## h-boron nitride, +1% biaxial strain in the (0001) plane
LDA results
mean electron effective mass: 0.51 m_e

## cupric oxide (CuO) (space group #186)
LDA results
density of states at the Fermi level: 1.056 states/eV per atom
mean Fermi velocity: 2.573 10⁵ m/s

## double perovskite Ba2CaTeO6, at 3 GPa
r2SCAN+SOC results
volume: 14.5 Å³/atom

## sodium silver chloride (NaAgCl2) (space group #156)
PBE results
calculated band gap: 2.11 eV

## B2 CoAl (space group Pm-3m), at 5 GPa
LDA results
volume: 10.7 Å³/atom

## SnC5Si2 (space group #156)
PBE results
bulk modulus: 177 GPa

## Ti2Sn (space group P63/mmc), +0.5% biaxial strain in the (0001) plane
PBEsol results
strain normal to the (0001) plane: -0.170 %

## bismuth niobium telluride (BiNbTe4) (space group #74)
PBEsol results
calculated band gap: 0.00 eV

## Mn2PtPdNi4 intermetallic (space group #47)
PBEsol results
lattice constant a: 3.625 Å
lattice constant b: 3.653 Å
lattice constant c: 7.279 Å
density: 11.13 g/cm³
mean distance to the nearest neighbour: 2.567 Å

## zinc-blende gallium nitride (space group #216), -1.2% biaxial strain in the (001) plane
PBEsol results
energy relative to the unstrained cell: 2.784 meV/atom
mean in-plane stress, positive in tension: -3.232 GPa

## Si3GeO8 (space group C2)
rigid-ion Morse (force field) results
volume: 14.5 Å³/atom

## GeCrTe3, two-dimensional (2D) nanosheet, +1% biaxial strain in its plane
PBE results
net magnetic moment: 0.60 μB/atom

## CrFeAs2 (space group P-3m1), +1% biaxial strain in the (0001) plane
PBE results
density of states within about 0.2 eV of the Fermi level: 0.670 states/eV per atom
mean Fermi velocity: 3.317 10⁵ m/s
spin polarisation near the Fermi level: 45.91 %
largest spin moment on one atom: 2.404 μB
energy relative to the unstrained cell: 2.005 meV/atom
mean in-plane stress, positive in tension: 2.243 GPa

## barium strontium zirconium oxide (BaSrZr2O6) (space group #65)
HSE06@PBE results
calculated smallest direct gap: 5.269 eV

## B2NP (space group #156)
r2SCAN results
hole mass (harmonic mean over directions): 0.309 m_e

## argutite (germania)
HSE06 results
calculated smallest direct gap: 3.030 eV
expt.: band gap 4.68 eV (rutile, 10 K, optical absorption)

## InAlPSb (space group #156)
PBE+D3(BJ) results
lowest optical phonon at the zone centre (negative if imaginary): 46.92 cm⁻¹

## NaCoO2 (space group P-3m1)
MACE-MPA-0+D3(BJ) (machine-learned potential) results
volume: 9.6 Å³/atom

## barium hafnium zirconium oxide (Ba2HfZrO6) (space group #123)
PBEsol results
volume: 14.5 Å³/atom

## Sb4S3Se3 (space group #6), +2.4% biaxial strain in the (001) plane
PBE+D3(BJ) results
longest distance from Sb to its first shell of neighbours: 3.345 Å
strain normal to the (001) plane: -2.010 %

## Ti2CN (space group #164), +2.25% uniaxial strain along [0001], other dimensions held
LDA results
density of states within about 0.2 eV of the Fermi level: 0.411 states/eV per atom
mean Fermi velocity: 3.775 10⁵ m/s

## MoSTe, sheet
LDA (VWN) results
calculated band gap: 0.96 eV

## Te (space group P3121)
LDA results
shear modulus (Hill average): 25.14 GPa
Young's modulus (Hill average): 62.33 GPa
elastic constant C11: 59.73 GPa
elastic constant C12: 15.10 GPa
elastic constant C13: 35.80 GPa
elastic constant C33: 89.36 GPa
expt.: shear modulus 16.7 GPa (polycrystal, 298 K), Young's modulus 41.2 GPa (A8), C11 34.4 GPa (single crystal), C12 8 GPa, C13 25 GPa (trigonal, single crystal), C33 72 GPa

## Zr2NbV2Re (space group C2/m)
PBE results
lowest optical phonon at the zone centre (negative if imaginary): 131.2 cm⁻¹